Simulation summary

crystal & symmetry & case & lab value & theory & remark & calculated VBM–CBM gap [eV] \\
\hline
LaCuTeS & P2$_{1}$/c & - & - & HSE06 & - & 1.05 \\
calcite-type FeBO3 & R-3c & - & - & HSE06 & - & 3.67 \\
thallium gold chloride (TlAuCl$_{4}$) & C2/c & - & - & HSE06 & - & 2.46 \\
Pr2Rh3Ge & R-3m & - & - & r²SCAN & 4f levels left out & 0.00 \\
bismuth oxide (BiO$_{2}$) & C2/c & - & band gap 2.0 eV (powder) & HSEsol & - & 2.57 \\
BaTa2O6 & P4/m & - & BaTa2O6 (orthorhombic): band gap 4.1 eV & r²SCAN & - & 2.89 \\
Ti2AlN & P63/mmc & - & band gap 0 eV (MAX phase, a metal, no gap) & r²SCAN & - & 0.00 \\
strontium aluminum arsenide (Sr$_{3}$Al$_{2}$As$_{4}$) & C2/c & - & - & DD-r²SCANH with spin-orbit coupling & - & 2.06 \\
Ag3AsS4 & Pmn21 & - & - & HSE06 & - & 1.65 \\
copper scandium oxide (CuScO$_{2}$) & R$\bar{3}$m & - & CuScO2 (phase not stated): optical gap 3.3 eV & r²SCAN & - & 1.36 \\
hexagonal La2O2S & P-3m1 & - & - & HSE06 & - & 4.10 \\
In$_{32}$O$_{47}$S & C2 & start: r²SCAN & - & GW (G0W0@r²SCAN) & - & 2.63 \\
NbCoSn half-Heusler & - & - & - & HSE06 & - & 1.44 \\
ordered PbSe$_{0.5}$S$_{0.5}$ & R$\bar{3}$m & - & PbSe0.5S0.5 (alloy, Fm-3m): band gap 0.33 eV (300 K) & HSE06 & - & 0.76 \\
bismuth gallium telluride (BiGaTe) & Pnma & - & - & HSE06 & - & 1.03 \\
Zn16CrHf7O32 & C2/m & - & - & r²SCANh & - & 1.93 \\
intermetallic Ti$_{3}$Co$_{4}$Cu & P4/mmm & - & - & r²SCAN & - & 0.00 \\
ordered Mg$_{0.25}$Cd$_{0.75}$Te & Amm2 & - & - & HSE06 & - & 1.86 \\
gallium tin oxide (Ga$_{2}$SnO$_{4}$) & P$\bar{6}$2c & - & - & HSE06 & - & 3.41 \\
Ca$_{4}$Mn$_{3}$SbO$_{12}$ & P$\bar{1}$ & - & - & r²SCAN+U & - & 0.00 \\
Ag2HgSnTe2Se2 & C2 & - & - & r²SCAN+rVV10 & without spin-orbit coupling & 0.12 \\
copper cadmium indium selenide (Cu$_{2}$CdIn$_{2}$Se$_{5}$) & Cm & - & - & HSE06 & - & 0.61 \\
Sn7WO16 & R-3 & - & - & r²SCANh & - & 0.00 \\
CuGe$_{2}$As$_{3}$ & Cc & - & - & HSE06 & - & 0.09 \\
zinc-blende CdS & - & - & band gap 2.4 eV (zincblende, 300 K, direct) & r²SCAN & - & 1.54 \\
GeSiTe$_{3}$ & P$\bar{3}$1m & - & - & r²SCAN+rVV10 & - & 0.00 \\
pyrite-type ZnSe$_{2}$ & - & - & - & r²SCANh & - & 1.72 \\
Ti4Zn2N & Fd-3m & - & - & HSE06 & - & 0.00 \\
CaAsS3 & P21/c & - & - & HSE06 & - & 3.15 \\
Zr$_{4}$BN$_{2}$ & Cmcm & - & - & r²SCAN & - & 0.00 \\
Sc$_{23}$Al$_{40}$PO$_{96}$ & C222 & - & - & HSE06 & - & 4.59 \\
AgIn$_{3}$Sb$_{2}$Te$_{2}$ & P$\bar{4}$m2 & - & - & QSGW & - & 0.67 \\